Simulation summary

barium tantalum cobalt oxide (BaTaCoO₆) [P312]
functional: PBEsol+SOC
maximum local spin moment: 1.229 μ_B
highest atom-resolved orbital moment m_L in absolute value: 0.034 μ_B

CdMnOS [Pmmn], AFM ↑↑↓↓
functional: DFT (LDA)
maximum local spin moment: 3.009 μ_B
energy relative to the ferromagnetically initialized state: 18.18 meV per Mn atom

manganese nickel vanadium oxide (MnNiV₂O₇) [C2], [001] axis strained by -4.5%, remaining dimensions unchanged
functional: r2SCAN+rVV10
remark: not the ground state
maximum local spin moment: 4.082 μ_B

HfTi2VO8 [C222], +1.6% biaxial strain in the (100) plane, other dimensions held
functional: SCAN
maximum local spin moment: 0.956 μ_B

BaSrTiRuO₆ [F-43m], under uniaxial strain of +4.5% in the [111] direction
functional: hybrid DFT (HSE06)
maximum local spin moment: 1.485 μ_B

copper metasilicate (CuSiO₃) [Pmma], (001) in-plane biaxial strain of -0.8%
functional: PBE0
remark: not the ground state
maximum local spin moment: 0.752 μ_B

chromium palladium oxide (CrPd₂O₆) [C2/m], FM ordering
functional: rev-vdW-DF2
maximum local spin moment: 1.985 μ_B

chromium sulfide chloride (CrSCl) [P3m1], at a pressure of 6 GPa
functional: DFT (LDA)
maximum local spin moment: 2.648 μ_B
MAE (positive for easy axis): 0.021 meV per atom
MAE per unit volume (positive for easy-axis anisotropy): 0.211 MJ/m³
orbital contribution to the magnetic moment of the most magnetic element: -0.019 μ_B

Mn₂GeBr₆ [P-31m]
functional: SOGGA11-X
maximum local spin moment: 4.587 μ_B

sodium chromium hydride (Na₃CrH₆) [C2/m]
functional: hybrid DFT (HSE06)
maximum local spin moment: 2.988 μ_B

K₂MnGeF₆ [R-3]
functional: WC
maximum local spin moment: 4.555 μ_B

manganese(II) selenide (MnSe) [P-3m1], +2% biaxial strain in (0001), no Poisson relaxation
functional: LDA (VWN)
maximum local spin moment: 3.961 μ_B

EuAgTeF [P4/nmm], -1.5% uniaxial strain along [110]
functional: hybrid DFT (HSE06)
maximum local spin moment: 6.721 μ_B

ferric bromide (FeBr₃) [R-3], at a pressure of 2 GPa
functional: r2SCAN+rVV10+SOC
maximum local spin moment: 3.858 μ_B
highest atom-resolved orbital moment m_L in absolute value: 0.063 μ_B
measured: FeBr3 (R-3) at ambient pressure: ordered moment 4.9 μB (single crystal, for Fe, 4.8 K, single-crystal neutron diffraction)

C₁₂H₃₆Cl₁₂O₆S₆Tc₃ [P-1]
functional: DFT (LDA)
maximum local spin moment: 2.175 μ_B

C10H24N2NiO6 [C2], at 3 GPa
functional: r2SCAN+rVV10
maximum local spin moment: 1.676 μ_B